Calculated properties

- BiPt2Te3 in #164: r2SCAN atomic volume 26.0 Å3/atom
- LiCo8Ni23 in #123: r2SCAN atomic volume 10.7 Å3/atom
- ordered Mg1.875Cd0.125C in #216: r²SCANh atomic volume 13.4 Å3/atom
- Tl3HCl4 in #31: r2SCAN atomic volume 32.9 Å3/atom
- HfMnSi in #62: r2SCAN atomic volume 15.6 Å3/atom
- In2Bi in #194: r2SCAN atomic volume 29.0 Å3/atom
- Zn15SnTa8N24 in #1: HSEsol atomic volume 12.6 Å3/atom
- Sc3Pt2In3 in #63: r2SCAN atomic volume 20.9 Å3/atom
- Ga4SnSb2Te in #82: HSE06+D3 atomic volume 28.1 Å3/atom
- Ca5Sb2Te2 in #64: HSE06 atomic volume 31.6 Å3/atom
- CaMn5I12 in #12: r²SCAN+U+rVV10 atomic volume 35.0 Å3/atom
- Zr3SnO8 in #35, without spin polarization: r2SCAN atomic volume 11.4 Å3/atom
- Nd3Zn4Si4 in #71: r2SCAN atomic volume 19.5 Å3/atom
- orthorhombic BeSiN2: HSE06 atomic volume 8.3 Å3/atom; vs measured: volume 8.36 Å³/atom (diffraction)
- V8N in #12: r2SCAN atomic volume 12.5 Å3/atom
- ordered Mg0.5Hg0.5Te in #115: r²SCAN+rVV10 atomic volume 34.0 Å3/atom